DFT results

Q: What does SevenNet-l3i5 (machine-learned potential) give for HfZrTi2Si4 (Pm)?
A: The shear modulus (VRH average) is 76.30 GPa and the VRH Young's modulus is 194.9 GPa.

Q: What does PET-OMat-S (machine-learned potential) give for gamma-TiCu (P4/nmm, #129) (-0.5% biaxial strain in the (100) plane)?
A: The atomic volume is 14 Å³ per atom.
In experiments on unstrained TiCu (P4/nmm), the volume is 14.22 Å³/atom (diffraction).

Q: What does PBEsol give for ordered Sn0.5Ge0.5 (C2/m, #12) (+4.5% biaxial strain in the (010) plane)?
A: The unit-cell edge length a is 6.405 Å, the b-axis lattice constant is 5.148 Å, the unit-cell parameter c is 6.282 Å, the mass per unit volume is 6.988 g/cc, the mean distance to the closest neighbouring atom is 2.738 Å and the d_min(Sn–first shell) is 2.835 Å.

Q: What does r2SCAN give for Pd3Nb2Se8 (Pbam, #55)?
A: The electron band mass is 0.60 m_e.

Task: estimate the r2SCAN+rVV10 result for NbSnS2Se2 (P3m1, #156) (+1.6% biaxial strain in the (0001) plane).
Answer: average DOS within approximately ±0.2 eV of the Fermi level 0.429 states/eV per atom

Task: estimate the PBE result for Y2In3BN6 (Cm, #8) (on the lattice of Sc2In3BN6).
Answer: mh* (harmonic average over directions) 1.292 m_e

Q: What does rev-vdW-DF2 give for Ti3S2Se2Te2 (C2/m, #12)?
A: The calculated bandgap is 0.0 eV.

Task: estimate the SevenNet-l3i5 (machine-learned potential) result for HfSiC2 (P-4m2) (remark: doubtful: it relaxed to a cell whose proportions differ from the given one's by over 8%).
Answer: elastic modulus C44 31.52 GPa

Q: What does PBE give for VNbO4 (Pmma) (+3% uniaxial strain along [010], other dimensions held)?
A: The net magnetization is 0.3 μB per atom.

Q: What does GFN1-xTB (tight binding) give for alpha-gallium nitride (+1% uniaxial strain along [0001])?
A: The atomic volume is 13 Å³ per atom.
Experimentally, unstrained GaN (P63mc) has a volume of 11.52 Å³/atom (diffraction).

Q: What does vdW-DF-cx give for Sn3TeSSe4 (Cm, #8) (on the lattice of Pt3TeSSe4)?
A: The average DOS within approximately ±0.2 eV of the Fermi level is 0.275 states/eV per atom.

Q: What does Stillinger-Weber (force field) give for ordered ZnS0.5Se0.5 (P63mc, #186) (+2% biaxial strain in the (0001) plane)?
A: The E_strain is 6.892 meV per atom and the average in-plane normal stress (+ tensile, − compressive) is 2.565 GPa.

Task: estimate the rev-vdW-DF2 result for PtMoTe4 (P-6m2, #187).
Answer: average DOS within approximately ±0.2 eV of the Fermi level 0.450 states/eV per atom

Task: estimate the PET-OMat-S (machine-learned potential) result for GeIn2S2Te2 (Imm2, #44).
Answer: heat of formation -0.2 eV/atom

Q: What does PBEsol give for Cd (Fm-3m)?
A: The average DOS within approximately ±0.2 eV of the Fermi level is 0.382 states/eV per atom.

Q: What does r2SCAN give for AuAg3 (R-3m) (remark: doubtful: it includes the strain energy of another functional's geometry)?
A: The heat of formation is 0.0 eV/atom.

Task: estimate the PBE result for ErNi3P2 (P6/mmm, #191).
Answer: heat of formation -0.7 eV/atom

Q: What does r2SCAN give for InVC2 (P3m1) (P3m1 order with 20% unlike pairs) (remark: doubtful: a label or description may not fit the structure that was computed)?
A: The average DOS within approximately ±0.4 eV of the Fermi level is 0.326 states/eV per atom.

Q: What does r2SCAN give for ordered Ge0.5Sn0.5O2 (P63mc, #186) (on the lattice of GeTiO4)?
A: The frequency of the lowest Γ-point optical mode (negative values denote imaginary frequencies) is -218.2 1/cm, the relative permittivity εr (electronic contribution, averaged over directions) is 2.208, the directionally averaged long-wavelength refractive index is 1.486 and the extraordinary minus ordinary refractive index is 0.000.

Q: What does PBE+D3(BJ) give for CdCl2 (cadmium chloride) (R-3m, #166) (+2% biaxial strain in the (0001) plane)?
A: The frequency of the lowest Γ-point optical mode (negative values denote imaginary frequencies) is 124.8 1/cm, the relative permittivity εr (electronic contribution, averaged over directions) is 3.455 and the directionally averaged long-wavelength refractive index is 1.859.
Experimentally, unstrained CdCl2 (R-3m) has a refractive index of 1.714 (at 589 nm, least principal value).

Task: estimate the SevenNet-0 (machine-learned potential) result for AgCu3O2 (R-3m, #166).
Answer: shear modulus (VRH average) 11.28 GPa, VRH Young's modulus 32.28 GPa, elastic modulus C11 93.82 GPa, elastic modulus C12 53.53 GPa, elastic modulus C13 74.44 GPa and elastic modulus C33 147.3 GPa

Task: estimate the PBE result for ZrSn2N4 (Pm, #6).
Answer: heat of formation -0.2 eV/atom

Task: estimate the r2SCAN result for ordered Sn0.5Si0.5C4 (P1, #1).
Answer: average DOS within approximately ±0.4 eV of the Fermi level 0.060 states/eV per atom

Task: estimate the rev-vdW-DF2 result for Ba2Ti2Fe2As4O (I4/mmm) (+1.2% biaxial strain in the (001) plane) (remark: doubtful).
Answer: average DOS within approximately ±0.4 eV of the Fermi level 0.692 states/eV per atom